Computed values

| crystal | symmetry | case | measured | method | remark | result |
|---|---|---|---|---|---|---|
| PrNi2Si2 | No. 139 | - | a = 4.043, c = 9.619 Å (diffraction) | DFT-PBE | - | lattice constant c 9.517 Å; density 6.670 g/cm³; mean distance to the nearest neighbour 2.490 Å |
| Tl3Pb | No. 194 | - | - | DFT (LDA) | - | density of states within about 0.2 eV of the Fermi level 0.487 states/eV per atom |
| Li2TaNbO6 | No. 146 | biaxially strained by -2.25% in the (11-20) plane | - | DFT-PBEsol | doubtful | hole mass (harmonic mean over directions) 2.181 m_e |
| Sr2N | No. 166 | [0001] axis strained uniaxially by -0.5% | - | DFT (r2SCAN) | - | volume 29.8 Å³/atom |
| 2H-WTe2 | - | - | WTe2 (1T' monolayer, Pmn21): band gap 0.06 eV (monolayer, film, ARPES) | hybrid DFT (HSE06) | - | theoretical band gap 1.23 eV |
| Cd2Bi | No. 69 | - | - | MACE-MPA-0 (machine-learned potential) | doubtful: it relaxed to a cell whose proportions differ from the given one's by over 8% | lowest optical phonon at the zone centre (negative if imaginary) -34.93 cm⁻¹ |
| Rb3ZnCl5 | No. 140 | - | - | DFT-PBEsol | - | lattice constant a 8.733 Å; lattice constant c 14.01 Å; density 3.103 g/cm³; mean distance to the nearest neighbour 2.714 Å |
| L12 AuCu3 | No. 221 | - | - | DFT-PBE | doubtful | mean Fermi velocity 8.476 10⁵ m/s |
| K3Mn2Cl7 | No. 139 | - | - | DFT-PBE | - | formation energy -1.57 eV/atom |
| Ba2CaHf3O9 | Cmmm | - | - | DFT (r2SCAN) | - | mean electron effective mass 0.49 m_e |
| In2GaAs3 | No. 44 | - | - | WC | - | volume 26.3 Å³/atom |
| CaZn2PAs | P2/m | - | - | PET-MAD-S 1.6 (machine-learned potential) | - | shear modulus (Hill average) 25.77 GPa; Young's modulus (Hill average) 67.39 GPa; Poisson's ratio (Hill average) 0.308; longitudinal speed of sound in a polycrystal 4.667 km/s; transverse speed of sound in a polycrystal 2.460 km/s; elastic Debye temperature 294.1 K |
| SnSi3 | No. 146 | lattice parameters set to GeSi3 values | - | DFT-PBEsol | - | theoretical band gap 0.00 eV |
| Ag2TaNbO6 | Amm2 | - | - | DFT (LDA) | - | formation energy -2.09 eV/atom |
| TiSiO4 | Pmn21 | - | - | SCAN | - | hole mass (harmonic mean over directions) 1.675 m_e |
| Zn3Pt3Si2 | No. 47 | at 8 GPa | - | DFT-PBEsol | doubtful: the k-mesh, or the interpolation on it, may be too coarse | density of states within about 0.2 eV of the Fermi level 0.275 states/eV per atom |